{"formula": "triclinic C2H7N3O2", "sg": "P-1", "xc": "r2SCAN+D3(BJ)", "electron band mass [m_e]": 3.23}
{"formula": "NbMo3Se7Te", "sg": "P3m1", "case": "+2% biaxial strain in the (0001) plane, other dimensions held", "xc": "rev-vdW-DF2", "energy relative to the unstrained structure [meV atom⁻¹]": 9.931, "average in-plane stress (tensile positive) [GPa]": 3.753}
{"formula": "Tl2LiMnH6", "sg": "P-3m1", "case": "on the lattice of Cs2LiMnH6", "xc": "PBEsol", "theoretical band gap [eV]": 0.00}
{"formula": "rhombohedral HgZn3S2Se2", "sg": "R3m", "xc": "PBEsol", "formation energy per atom [eV/atom]": -0.56}
{"formula": "orthorhombic CoPt2Mo", "sg": "Cmcm", "xc": "r2SCAN", "remark": "doubtful", "589 nm reflectivity [%]": 62.79, "RI at 589 nm": 4.645, "extinction coefficient k at 589 nm": 4.250, "RI at 193 nm": 1.256, "extinction coefficient k at 193 nm": 2.306}
{"formula": "monoclinic C10H22Cl4Se2Sn", "sg": "C2/c", "case": "at a pressure of 1 GPa", "xc": "rVV10", "V/N [A^3/atom]": 10.6, "lab value": "C10H22Cl4Se2Sn (C2/c) at ambient pressure: volume = 11.67 Å³/atom (120 K, diffraction)"}
{"formula": "γ-UNa2F6", "xc": "PBEsol", "formation energy per atom [eV/atom]": -3.22}
{"formula": "tetragonal SnFeLaN", "sg": "P4/nmm", "case": "alternating spin-up and spin-down (110) planes", "xc": "r2SCAN", "N(E) within ~0.4 eV of EF [states/eV per atom]": 0.496, "highest spin magnetic moment among all atomic sites [μ_B]": 2.686, "ΔE relative to the FM-initialized calculation [meV per Fe atom]": 242.2}